First-principles data

Task: estimate the GGA-PBEsol result for YAuO₂ (R3̄m, No. 166).
Answer: imaginary part of the refractive index at 193 nm 1.094, n∞ (orientational average) 2.388 and double refraction (ne − no) -0.142

Q: What does HSE12s give for TaFeIr₂ (I4̄m2, No. 119) (remark: not the ground state)?
A: The net magnetization is 0.94 Bohr magnetons per atom.

Task: estimate the r²SCAN+rVV10 result for HgSnS₂ (P6₃mc, No. 186).
Answer: calculated density 6.117 g/cm^3, average nearest-neighbor distance 2.594 Å, unit cell dimension a 3.988 Å, c-axis lattice parameter 15.11 Å and average distance from the Hg site to its 4 nearest neighbors 2.555 Å

Task: estimate the r²SCAN+rVV10+SOC result for Pb₃ZnSe₄ (I4̄2m, No. 121).
Answer: formation energy per atom -0.37 eV/atom

Task: estimate the GW (G0W0@PBEsol) result for ordered WSe₁.₅Te₀.₅ (P3m1, No. 156).
Answer: computed minimum direct band gap 1.509 eV

Q: What does r²SCAN give for Mo₃Co (Pm3̄n, No. 223) (remark: doubtful)?
A: The bulk elastic modulus is 253 GPa.

Task: estimate the r²SCAN result for Rb₂PdF₆ (P3̄m1, No. 164) (on the lattice of K2PdF6) (remark: without LO-TO splitting).
Answer: maximum zone-center phonon frequency (no LO-TO splitting) 605 cm⁻¹

Q: What does HSE give for NiPtCl₆ (R3̄, No. 148)?
A: The net magnetization is 0.25 Bohr magnetons per atom.

Task: estimate the r²SCAN result for CaAl₂Se₃S (Ccc2, No. 37).
Answer: average nearest-neighbor distance around S (CN = 2) 2.263 Å

Task: estimate the DFT-LDA result for IrGe (P6₃/mmc, No. 194) (remark: without LO-TO splitting).
Answer: maximum zone-center phonon frequency (no LO-TO splitting) 225 cm⁻¹

Task: estimate the HSE result for ZrIrPtZn (I4̄m2, No. 119) (remark: without LO-TO splitting).
Answer: maximum zone-center phonon frequency (no LO-TO splitting) 232 cm⁻¹

Q: What does GGA-PBEsol give for Ga3AlP2As2 (Fmm2) (+5.4% shear strain between [010] and [001])?
A: The E_strain is 11.44 meV atom⁻¹ and the τ is 3.169 GPa.

Task: estimate the r²SCAN result for In5P3AsSb (Cm) (+1.5% biaxial strain in the (001) plane) (remark: without LO-TO splitting).
Answer: maximum zone-center phonon frequency (no LO-TO splitting) 317 cm⁻¹

Task: estimate the GGA-PBEsol result for Zr3Ta6BC2 (C2/m).
Answer: average nearest-neighbor distance around C (CN = 6) 2.218 Å and average nearest-neighbor distance around B (CN = 6) 2.274 Å

Task: estimate the r²SCAN+rVV10 result for FeRh₂In (P4/mmm, No. 123).
Answer: net magnetization 1.17 Bohr magnetons per atom

Task: estimate the r²SCAN result for MnHfF6 (R-3) (remark: doubtful).
Answer: hole effective mass (harmonic mean over directions) 1.910 mₑ

Q: What does r²SCAN+SOC give for PtZn₂Cu₄ (I4/mmm, No. 139)?
A: The volume per atom is 13.9 Å³ per atom.

Q: What does BLYP give for C40 CrSi₂ (-1% biaxial strain in the (0001) plane)?
A: The volume per atom is 12.3 Å³ per atom.
Experimentally, unstrained CrSi2 (P6422) has a volume of 12.02 Å³/atom (diffraction).

Task: estimate the GGA-PBEsol result for K2MgCdAs2 (P-4m2) (remark: doubtful).
Answer: static relative permittivity 15.6

Task: estimate the DD-r²SCANH result for SbSBr (C2/m, No. 12) (at 2 GPa).
Answer: computed minimum direct band gap 2.445 eV
Experimentally, SbSBr (Pnma) at ambient pressure has an optical gap of 2.22 eV (optical absorption).

Task: estimate the r²SCANh result for wurtzite CdSe (P6₃mc, No. 186) (+3.38% shear strain between [1-100] and [0001]).
Answer: computed minimum direct band gap 1.589 eV
Measurements on unstrained CdSe (hexagonal, P63mc) find a band gap of 1.7 eV.

Q: What does r²SCAN give for NaLiClI (Cc, No. 9)?
A: The volume per atom is 30.4 Å³ per atom.

Task: estimate the r²SCAN result for Mo₂Ru₄CuAl (R3̄m, No. 166).
Answer: ρ(300 K) 34.3 μΩ-cm

Q: What does r²SCAN give for SrPtZn (P6̄m2, No. 187)?
A: The unit cell dimension a is 4.350 Å, the c-axis lattice parameter is 4.321 Å, the calculated density is 8.163 g/cm^3 and the average nearest-neighbor distance is 2.779 Å.

Q: What does r²SCAN give for B2 PdAl?
A: The electron-phonon interaction constant lambda is 0.431 and the electronic mean free path ℓ at room temperature is 14.52 nm.

Q: What does r²SCAN give for MgCdSn₂P₂As₂ (P1, No. 1) (+1.5% uniaxial strain along [100]) (remark: without LO-TO splitting)?
A: The maximum zone-center phonon frequency (no LO-TO splitting) is 350 cm⁻¹.

Q: What does PET-OMat-S (machine-learned potential) give for MnP-type WP (Pnma) (-1% biaxial strain in the (010) plane)?
A: The volume per atom is 14.5 Å³ per atom.
Measurements on unstrained WP (Pnma) find a volume of 14.39 Å³/atom (diffraction).

Q: What does PET-MAD-S 1.6 (machine-learned potential) give for Ca2BiSb2 (Immm) (-2.4% biaxial strain in the (100) plane)?
A: The volume per atom is 29.6 Å³ per atom.

Q: What does GGA-PBEsol give for Ni₂AuAl (P4/mmm, No. 123) (remark: doubtful: the average over energy may be far from the value at the Fermi level itself, and can even change the other way)?
A: The N(E) within ~0.2 eV of EF is 0.395 states/eV per atom and the mean Fermi velocity ⟨vF⟩ is 2.457 10⁵ m/s.

Q: What does MACE-MPA-0 (machine-learned potential) give for BaAlAs₂O₈ (P3̄m1, No. 164)?
A: The C44 is 20.24 GPa, the Poisson's ratio (Voigt–Reuss–Hill average) is 0.315, the vL (polycrystal) is 5.251 km s⁻¹, the vt (polycrystal) is 2.729 km s⁻¹ and the Debye temperature from elastic wave velocities is 363.0 K.

Q: What does rMS-RPBEl give for MgYSn₂ (P4/mmm, No. 123) (+0.75% shear strain between [001] and [110])?
A: The N(E) within ~0.2 eV of EF is 0.462 states/eV per atom, the mean Fermi velocity ⟨vF⟩ is 7.145 10⁵ m/s, the E_strain is 0.131 meV atom⁻¹ and the τ is 0.220 GPa.

Task: estimate the r²SCAN result for 15R-SiC (R3m) (+0.8% biaxial strain in the (11-20) plane) (remark: without LO-TO splitting).
Answer: maximum zone-center phonon frequency (no LO-TO splitting) 928 cm⁻¹
Measurements on unstrained SiC (15R, R3m) find a highest zone-centre phonon of 965 cm⁻¹ (Raman).